Calculated properties

Formula & Space group & System & Method & Remark & Result & experimental value \\
\hline
TiSi₂ & No. 139 & - & PW91 & doubtful: it includes the strain energy of another functional's geometry & energy relative to the Fddd phase 193.1 meV atom⁻¹ & - \\
RuPdNi₂Ge₄ & No. 6 & +0.5% biaxial strain parallel to (001) & DFT-r2SCAN & - & a 5.679 angstrom; b lattice parameter 3.279 angstrom; c lattice constant 6.226 angstrom; D_calc 8.814 g/cm3; nearest-neighbor distance averaged over all atoms 2.407 angstrom; minimum first-shell distance around Ge 2.369 angstrom & - \\
SrFeNO₂ & No. 123 & - & PBE+U & - & density of states within about 0.2 eV of the Fermi energy 0.379 states/eV per atom; spin polarisation near the Fermi level 92.75 %; maximum spin magnetic moment on a single atom 3.439 μ_B & - \\
ZnSnSSe & No. 156 & - & DFT-PBE & doubtful: it relaxed to a cell whose proportions differ from the given one's by over 8% & volume 29.6 Å^3/atom & - \\
Ga₂AlN₃ & No. 186 & - & r²SCANh & - & calculated direct band gap 3.736 eV & Ga2AlN3 (alloy, P63mc): band gap 4.09 eV (film, photoluminescence peak) \\
rock-salt YAs & Fm-3m & - & DFT-PBEsol & - & incompressibility 85 GPa & - \\
MoCrSi₂ & No. 4 & -0.8% biaxial strain parallel to (001) & DFT-PBEsol & doubtful & maximum spin magnetic moment on a single atom 0.201 μ_B & - \\
Hg₂Zn₃SeTe₄ & No. 44 & +3% (001) biaxial strain, out-of-plane dimension fixed & DFT-PBE & doubtful & total energy per atom referenced to zero strain 15.40 meV atom⁻¹ & - \\
Zn2GeSiN4 & P21 & +3% biaxial strain in the (001) plane & DFT-PBEsol & - & longest center-to-vertex distance in the Ge coordination polyhedron 1.892 angstrom; strain component in the direction normal to (001) -1.867 % & - \\
Ni₃Sn₂Bi₂ & No. 12 & +3% biaxial strain parallel to (001) & PET-OMAD-S (machine-learned potential) & - & total energy per atom referenced to zero strain 11.37 meV atom⁻¹; average in-plane stress (tensile positive) 3.078 GPa & - \\
VSe & No. 63 & - & DFT (LDA) & - & maximum spin magnetic moment on a single atom 1.811 μ_B & - \\
TaS₂ & - & 2D slab & DFT-PBEsol & - & density of states within about 0.2 eV of the Fermi energy 0.759 states/eV per atom; mean 2D Young's modulus 108.0 N/m & - \\
NaGaSeTe & No. 99 & - & DFT-r2SCAN & - & avg. Fermi velocity v_F 7.689 10⁵ m/s & - \\
HfZrTiGeO₈ & No. 82 & +3% (001) biaxial strain, out-of-plane dimension fixed & DFT-PBE & - & total energy per atom referenced to zero strain 29.81 meV atom⁻¹; average in-plane stress (tensile positive) 14.30 GPa & - \\
GeBi₂Te₄ & No. 166 & - & optB88-vdW & - & volume 33.4 Å^3/atom & volume 29.61 Å³/atom (diffraction) \\
Sn₂SSe₃ & - & 2D slab & rev-vdW-DF2 & - & directionally averaged hole effective mass (harmonic mean) 0.408 m_0 & - \\